Calculated properties

Experiment gives PdHf (Cmcm) a formation enthalpy of -134.8 kJ/mol (high-temperature mixing calorimetry at 1400 K).
Q: What does DFT (r2SCAN) give for PdHf (Cmcm)?
A: The formation energy per atom is -0.68 eV/atom.

Task: estimate the r2SCANh result for NbIrSn14Ti4O40 (P-1).
Answer: formation energy per atom -2.15 eV/atom

Q: What does r2SCAN+rVV10 give for Bi2SrSe4 (Pnma)?
A: The formation energy per atom is -0.99 eV/atom.

Q: What does DFT (r2SCAN) give for LiInO2 (R-3m)?
A: The formation energy per atom is -1.93 eV/atom.

Task: estimate the DFT (r2SCAN) result for Sn9Ba7O24 (R3m).
Answer: formation energy per atom -2.33 eV/atom

Q: What does r2SCAN+U give for VTiO4 (I-4)?
A: The formation energy per atom is -2.86 eV/atom.

Q: What does DFT (r2SCAN) give for ThP2O7 (thorium pyrophosphate) (P21)?
A: The formation energy per atom is -2.96 eV/atom.

Task: estimate the r2SCANh result for Mo8RhIn15O48 (Cmm2).
Answer: formation energy per atom -1.84 eV/atom